Calculated properties

Crystal & Symmetry & System & Functional & Remark & Result & experiment \\
\hline
HfV2TaN4 & P3m1, trigonal & - & LDA (VWN) & - & density of electronic states g(E) within roughly 0.4 eV on either side of the Fermi level 0.406 states/eV per atom & - \\
GdY2Zn4Sn4 & Immm, orthorhombic & - & PBE+U & - & maximum local spin moment 6.960 μ_B & - \\
LaTiO2Se & P4/mmm & - & PBE & - & heat of formation -2.31 eV/atom & - \\
Ni2B (dinickel boride) & I4/mcm, tetragonal & (110) in-plane biaxial strain of +1% & PET-OMat-S (machine-learned potential) & - & E_strain 2.281 meV/atom; direction-averaged in-plane stress σ_ip (positive for tension) 4.118 GPa & - \\
Hf3ZrO8 & I-42m, tetragonal & -3% axial strain in the [001] direction & PET-MAD-S 1.6 (machine-learned potential) & - & E_strain 10.24 meV/atom; uniaxial stress (+ tensile, − compressive) -10.22 GPa & - \\
L12 PdCu3 & Pm-3m & +1% biaxial strain in the (111) plane & PBEsol & - & lowest Γ-point phonon frequency excluding acoustic modes (imaginary reported as negative) 144.0 1/cm & - \\
BaSr2Hf3O9 & P-3m1 & - & r2SCAN & - & calculated density 7.821 g/cm^3; mean nearest-neighbour distance 2.225 Å; cell length a 5.835 Å; lattice constant c 7.143 Å; mean distance between the hafnium site and the 6 closest atoms 2.063 Å & - \\
Si5Ge7P16 & P1, triclinic & - & PBE & doubtful: the gap is so narrow that the bands may be inverted & m_h* (harmonic average over directions) 0.566 m_e & - \\
Cu2PbTiSe4 & I-4 & - & PBE & - & m_h* (harmonic average over directions) 0.569 m_e & - \\
CsPbI2Br perovskite & P4/mmm, tetragonal & - & PBEsol & - & calculated density 4.843 g/cm^3; mean nearest-neighbour distance 3.287 Å; cell length a 6.278 Å; lattice constant c 5.862 Å; min. NN distance for Pb 2.931 Å & - \\
MnCu2S3O9 & P-1, triclinic & - & PBE+U & - & maximum local spin moment 4.600 μ_B & - \\
YPb3 & Pm-3m, cubic & - & PET-OMat-S (machine-learned potential) & - & elastic modulus C11 44.53 GPa; elastic modulus C12 47.94 GPa; elastic modulus C44 12.48 GPa & - \\
Zn3SSeTe & P3m1, trigonal & - & PBE & - & calculated direct band gap 0.317 eV & - \\
WTi2ReS8 & P-6m2, hexagonal & (0001) in-plane biaxial strain of +1.6% & LDA & doubtful: the average over energy may be far from the value at the Fermi level itself, and can even change the other way & density of electronic states g(E) within roughly 0.4 eV on either side of the Fermi level 0.383 states/eV per atom & - \\
Tl2OsCl3Br3 & Fmm2 & +3.6% biaxial strain in the (001) plane & SevenNet-l3i5 (machine-learned potential) & - & E_strain 2.783 meV/atom; direction-averaged in-plane stress σ_ip (positive for tension) 0.383 GPa & - \\
SnS2 (tin(IV) sulfide) & - & 2D slab, +4.5% equibiaxial in-plane strain & PBEsol & - & lowest Γ-point phonon frequency excluding acoustic modes (imaginary reported as negative) 184.9 1/cm & - \\
Mg2Bi & I4/mmm, tetragonal & - & SevenNet-l3i5 (machine-learned potential) & - & cell volume per atom 25.7 A^3/atom & - \\
InGaP2 & P3m1, trigonal & (0001) in-plane biaxial strain of +3% & PBE & - & average electron effective mass 0.16 m_e & InGaP2 (alloy, F-43m): electron mass = 0.092 m_e (film, optically detected cyclotron resonance) \\
LaScO3 (lanthanum scandium oxide) & P3m1, trigonal & under 4.5 GPa & PBEsol & - & average electron effective mass 1.03 m_e & - \\
Mg2SnGeO6 & R3, rhombohedral & under 4 GPa & PBEsol & - & cell length a 5.098 Å; lattice constant c 13.71 Å; calculated density 5.423 g/cm^3; mean nearest-neighbour distance 1.944 Å; shortest Ge–X distance (X in the first shell) 1.870 Å; distance from germanium to the furthest atom in its first coordination sphere 1.967 Å & - \\
CoW3 & Fm-3m, cubic & - & LDA & - & heat of formation 0.23 eV/atom & - \\
Cd2Zn3S4Se & R3m, rhombohedral & - & PBEsol & - & heat of formation -0.68 eV/atom & - \\
CsCl-type ScCu & - & - & PBEsol & - & density of electronic states g(E) within roughly 0.2 eV on either side of the Fermi level 0.668 states/eV per atom; Fermi-surface average of v_F 4.957 10⁵ m/s; arithmetic mean of the Voigt and Reuss shear moduli 44.12 GPa; Young's modulus (Voigt–Reuss–Hill average) 115.5 GPa; elastic modulus C11 143.9 GPa; elastic modulus C12 78.70 GPa & - \\
ZnTe & Cmcm & on the lattice of FeTe & PBEsol & - & density of electronic states g(E) within roughly 0.4 eV on either side of the Fermi level 0.226 states/eV per atom & - \\
FeNiB2 & Amm2, orthorhombic & (001) in-plane biaxial strain of -0.5% & PW91 & - & calculated band-gap energy 0.00 eV & - \\
In2Hf2O7 & Fd-3m, cubic & under 6 GPa & PET-OMAD-S (machine-learned potential) & - & cell volume per atom 12.0 A^3/atom & - \\
TiCoAl2 & Fm-3m & on the lattice of FeCoAl2 & PW91 & - & net magnetic moment μ 0.31 μB/atom & - \\
Ti3Mo5 & C2/m, monoclinic & at the lattice parameters of W3Mo5 & PBEsol & - & mean nearest-neighbour distance 2.685 Å; mean distance between the titanium site and the 8 closest atoms 2.723 Å & - \\
Sb2Te3 (antimony tritelluride) & R-3m, rhombohedral & - & PET-MAD-S 1.6+D3(BJ) (machine-learned potential) & - & cell volume per atom 32.9 A^3/atom & volume = 31.24 Å³/atom (diffraction) \\
ThV2H2 & P6/mmm, hexagonal & - & PBEsol & - & density of electronic states g(E) within roughly 0.2 eV on either side of the Fermi level 0.904 states/eV per atom; arithmetic mean of the Voigt and Reuss shear moduli 33.88 GPa; Young's modulus (Voigt–Reuss–Hill average) 93.28 GPa; elastic modulus C11 165.5 GPa; elastic modulus C12 109.2 GPa; elastic modulus C13 107.2 GPa & - \\
AlCu & P6_3/mmc, hexagonal & at the lattice parameters of SnCu & PBEsol & - & lowest Γ-point phonon frequency excluding acoustic modes (imaginary reported as negative) 107.9 1/cm & - \\
Li2VNiS4 & C2/m, monoclinic & - & SevenNet-0 (machine-learned potential) & without LO-TO splitting & highest-frequency Γ mode without LO–TO splitting 306 1/cm & - \\